DFT results

- BaFe2PAs (I4mm): PET-OMat-S (machine-learned potential) volume 19.2 Å^3/atom
- tetragonal GeIn2S2Te2 (I-4m2): DFT-PBEsol calculated band-gap energy 0.00 eV
- cubic Fe2GeS4 (Fd-3m), +1.6% biaxial strain in the (001) plane, other dimensions held: DFT-PBE calculated band-gap energy 0.00 eV [expt.: unstrained Fe2GeS4 (Pnma): band gap = 1.36 eV (direct)]
- monoclinic Hf3IrSi4 (Pm), on the lattice of Ti3IrSi4: r²SCAN+rVV10 electronic density of states near the Fermi level (within about 0.2 eV) 0.330 states/eV per atom
- orthorhombic MoSi6W2 (C222): HSE03 (remark: doubtful: the step to a band edge, which was taken from another method's bands, may not hold here) calculated minimum vertical band gap 0.838 eV
- hexagonal AuMnP (P-62m): MS2 calculated band-gap energy 0.00 eV
- fluorite TiO2 (Fm-3m): DFT (LDA) electron effective mass m* 0.62 m_0 [expt.: TiO2 (anatase, I41/amd): electron mass = 1 m_e (approximate)]
- tetragonal Cu4Se3Tl (P4/mmm): DFT-PBE E_form -0.16 eV per atom
- tetragonal Cd2HgSeTe2 (I-4m2): DFT-PBE (remark: doubtful) G_Hill 12.95 GPa, E_Hill 34.87 GPa, C11 58.80 GPa, C12 23.12 GPa, C13 32.18 GPa, C33 47.37 GPa
- V2NbCN2 (Pm): DFT-PBEsol mass per unit volume 6.446 g/cm^3, ⟨dNN⟩ 1.956 Å, unit-cell edge length a 4.961 Å, unit cell dimension b 2.785 Å, lattice parameter c 5.029 Å, β angle of the conventional unit cell 119.5 degrees
- cubic Br6Cs2Sn (Fm-3m): PET-OMat-S (machine-learned potential) (remark: without LO-TO splitting) maximum zone-center phonon frequency (no LO-TO splitting) 196 cm-1 [expt.: highest zone-centre phonon = 222 cm⁻¹ (298 K, nu3 (t1u) mode)]
- rock-salt AsIn (Fm-3m): PBE+rVV10L electronic density of states near the Fermi level (within about 0.2 eV) 0.591 states/eV per atom, average Fermi velocity 8.072 10⁵ m/s, G_Hill 26.34 GPa, E_Hill 69.68 GPa, C11 140.0 GPa, C12 28.25 GPa [expt.: AsIn (F-43m): shear modulus = 29.5 GPa (isotropic average of measured elastic constants), Young's modulus = 74 GPa]
- rhombohedral K6NbSe8Ta (R3): PET-MAD-S 1.6 (machine-learned potential) C44 9.38 GPa, νH 0.327, polycrystalline longitudinal elastic wave velocity vl 2.688 km/s, speed of sound (shear waves, polycrystal) 1.362 km/s, Debye temperature from elastic constants 142.3 K
- orthorhombic Ge2NiPt (Pmn21), -0.5% biaxial strain in the (001) plane: DFT-PBEsol calculated band-gap energy 0.00 eV
- sinoite (N2OSi2), -1.2% biaxial strain in the (001) plane: GW (G₀W₀@PBEsol) calculated band-gap energy 7.28 eV
- rhombohedral C5Hf2Zr3 (R-3m), -1% uniaxial strain along [1-100]: DFT-PBEsol unit-cell edge length a 3.262 Å, lattice parameter c 40.32 Å, mass per unit volume 9.208 g/cm^3, ⟨dNN⟩ 2.306 Å, shortest center-to-vertex distance in the C coordination polyhedron 2.297 Å, first-shell C bond distance (max.) 2.332 Å